Calculated properties

formula  space group  case  method  remark  result  experiment
PbSiP$_2$  R3m  +1.6% (0001) biaxial strain  PBE+D3(BJ)  -  lattice constant a 3.794 angstrom; ρ$_{calc}$ 4.720 g/cc; average nearest-neighbor distance 2.352 angstrom; smallest first-neighbour distance of phosphorus 2.194 angstrom; first-shell P bond distance (max.) 2.372 angstrom; ε$_{zz}$ (z normal to the (0001) plane) -0.500 %  -
HfSiO$_4$  I4$_1$md  at p = 15 GPa  revTPSS  -  V/N 9.7 A^3/atom  HfSiO4 (I41/amd) at ambient pressure: volume 10.73 Å³/atom (diffraction)
Mo$_2$Nb  P$\bar{3}$m1  -  revPBE  -  average DOS within approximately ±0.2 eV of the Fermi level 0.554 states/eV per atom; Fermi velocity averaged over the Fermi surface 7.209 10⁵ m/s  -
Al$_2$V$_3$Ti$_3$C$_4$  P$\bar{3}$m1  -  PBE  -  average DOS within approximately ±0.4 eV of the Fermi level 0.411 states/eV per atom  -
Mg$_5$Cd$_5$S$_2$Se$_8$  Cm  -  PET-MAD-S 1.6 (machine-learned potential)  -  wavenumber of the lowest-lying optical phonon at the Brillouin zone centre (negative if imaginary) 28.05 1/cm  -
SnSO4  -  sheet  revPBE  -  theoretical E$_{gap}$ 4.51 eV  -
hcp Ni  P6$_3$/mmc  -  PBEsol  without LO-TO splitting  highest optical phonon frequency at Γ 305 1/cm  -
WS$_2$  -  two-dimensional (2D) nanosheet, in-plane uniaxial ε = +1.5%, ⊥ shortest lattice translation, other dimensions kept constant  PBEsol  -  strain energy 3.276 meV atom⁻¹; uniaxial stress (tension positive) 2.259 N/m  -